| Formula | Symmetry | Case | Method | Remark | Result | experimental value |
|---|---|---|---|---|---|---|
| RbSrCl3 | R-3 | - | r2SCAN+rVV10 | - | density 2.63 g/cm³; energy above competing phases 61 meV/atom; cohesive energy 3.97 eV/atom | - |
| MgAs4 | P41212 | - | HSE06 | - | calculated least direct gap 1.50 eV | - |
| NaTlTc2O8 | I-4 | - | r²SCAN | - | energy above competing phases 17 meV/atom | - |
| EuBiSe2F | P4/nmm | - | r²SCAN | - | volume 24.4 Å³/atom | - |
| Ba2SrCl6 | P-62m | - | r2SCAN+rVV10 | - | volume 27.3 Å³/atom | - |
| Sc2ZnSi2 | P4/mbm | - | r²SCAN | - | bulk modulus 102 GPa | - |
| Mg8O7(OH)2 | C2/m | - | r2SCAN+rVV10 | - | shear modulus 99 GPa; Young's modulus 240 GPa | - |
| TaNiAl | F-43m | - | PBE | - | net magnetic moment 0.00 μB/atom | - |
| PtTe2Cl6 | P-1 | - | r2SCAN+D4 | - | lattice energy 158.4 kJ/mol | - |
| Hf2GeO2 | P-3m1 | - | r²SCAN | - | volume 14.5 Å³/atom | - |
| AuUO4 | P21/c | - | r²SCAN | - | bulk modulus 89 GPa | - |
| SmHoIn2O6 | Amm2 | gap: HSE06, wavelength: 589, thickness: 500 | an independent-particle absorption spectrum (PBE, shifted to HSE06's gap) | 4f levels left out | calculated height of the onset of absorption above the band gap 0.18 eV; spread of the onset of absorption between polarisations 0.60 eV; absorption coefficient at 589 nm 0.00 per μm; limiting solar efficiency of a film 500 nm thick 0.0 %; refractive index at 589 nm 2.12; birefringence at 589 nm 0.090 | - |
| MoF3 | R-3c | - | r2SCANh | - | volume 14.2 Å³/atom | volume 14.10 Å³/atom (diffraction) |
| KCN | Cc | - | r²SCAN | - | volume 22.5 Å³/atom | - |
| Ac2MgO4 | I4/mmm | - | r2SCAN+U+rVV10 | - | formation energy -3.36 eV/atom | - |
| Ca2MnSnO6 | P21/c | - | r2SCAN+U | - | calculated band gap 2.00 eV | - |